First-principles data

Q: What does SevenNet-l3i5+D3(BJ) (machine-learned potential) give for α-Na2MgPb(10-10) (17.8 Å thin film)?
A: The surface energy is 0.6 J/m².

Task: estimate the DFT (PBE) result for orthorhombic W2MoSi6(001) (C222) (13.3 Å thin film).
Answer: mean distance to the nearest neighbour 2.509 Å, distance between the film's outermost nuclei 11.16 Å and shortest distance between two atoms 2.443 Å

Q: What does revPBE give for beta-Lu2Si2O7(110) (5.3 Å thin film) (remark: doubtful: it includes the strain energy of another functional's geometry)?
A: The surface energy is 1.0 J/m².

Q: What does r2SCAN meta-GGA give for rhombohedral ordered Hf0.5Zr0.5N (R-3m)?
A: The density of states within about 0.4 eV of the Fermi level is 0.306 states/eV per atom.

Q: What does DFT-LDA give for a 2D slab of monoclinic NiCrO4 (C2/m) (layer count 2)?
A: The magnetic moment is 0.3 μB per atom.

Q: What does revTPSS give for orthorhombic RbKS3 (Cmc21)?
A: The volume is 29 Å³ per atom.

Task: estimate the PET-OMAD-S (machine-learned potential) result for L12 PtCu3(111) (4.3 Å thin film).
Answer: surface energy 1.7 J/m²

Q: What does DFT (PBEsol) give for a Sb_Te center (site 2 of 5) in rhombohedral In7Te10 (R32) (substitution level 1/20) (remark: doubtful)?
A: The substitution energy is 0.7 eV.

Q: What does PET-MAD-S 1.6+D3(BJ) (machine-learned potential) give for a 2D slab of monoclinic ordered Mg0.5Zn0.5Cl2 (C2/m) (thickness 1 layer)?
A: The cleavage energy is 0.2 J/m².

Task: estimate the DFT-LDA result for monoclinic TiWGe2Si2(100) (C2) (6.2 Å thin film).
Answer: work function 4.6 eV

Q: What does DFT (PBE) give for trigonal AgCuZn3 (P3m1) (remark: without LO-TO splitting)?
A: The highest zone-center phonon is 219 cm⁻¹.

Task: estimate the DFT (PBE) result for the (11-20) surface of TiS (P-6m2) (6.5 Å film) (remark: doubtful: the gap is so narrow that the bands may be crossed or inverted).
Answer: theoretical smallest direct gap 0.223 eV

Task: estimate the PBEsol+D3 result for a 2D slab of Bi5SbTe9.
Answer: ionization energy 5.3 eV

Q: What does MS2 give for a 2D slab of monoclinic Hf3TaS3Se5 (Pm) (thickness 1 layer)?
A: The density of states within about 0.2 eV of the Fermi level is 0.292 states/eV per atom.

Task: estimate the Stillinger-Weber (force field) result for tetragonal ordered Hg0.8Zn0.2Te (I-4m2).
Answer: shear modulus (Hill average) 15.21 GPa, Young's modulus (Hill average) 40.95 GPa, elastic constant C11 68.69 GPa, elastic constant C12 29.17 GPa, elastic constant C13 35.94 GPa and elastic constant C33 59.33 GPa

Task: estimate the DFT-LDA result for orthorhombic B3N2P (Imm2).
Answer: theoretical smallest direct gap 0.496 eV

Task: estimate the r2SCAN+D3(BJ) result for a Bi_Te center (site 2 of 3) in a sheet of ordered Sb2Se1.5Te1.5 (16.7% Bi doping).
Answer: largest spin moment on one atom 0.085 μB

Task: estimate the DFT-LDA result for Bi substituting for Hg in HgBa2CuO4 (P4/mmm) (1 in 4) (remark: doubtful).
Answer: substitution energy 0.1 eV

Task: estimate the DFT (PBE) result for orthorhombic Mg2Cd(001) (Cmcm) (10.1 Å thin film).
Answer: density of states within about 0.2 eV of the Fermi level 0.438 states/eV per atom

Q: What does r2SCAN meta-GGA give for defect chalcopyrite ZnAl2Se4?
A: The volume is 24 Å³ per atom.
In experiments on it, the volume is 23.58 Å³/atom (diffraction).

Task: estimate the Stillinger-Weber (force field) result for Zn2SeTe (P-4m2).
Answer: bulk modulus 75 GPa

Q: What does DFT (PBE) give for the (11-20) surface of wurtzite InP (P63mc) (6.3 Å film)?
A: The ionization energy is 5.5 eV.
When InP (F-43m) is measured, the ionisation energy is 5.75 eV.

Task: estimate the PET-OMat-S (machine-learned potential) result for Mg2SnZn3S3Se3 (P31m).
Answer: volume 25 Å³ per atom

Q: What does SCAN give for a v_Pd[0] center in cubic LiPdGa2 (Fm-3m) (cell size N_atoms = 32)?
A: The density of states within about 0.4 eV of the Fermi level is 0.245 states/eV per atom.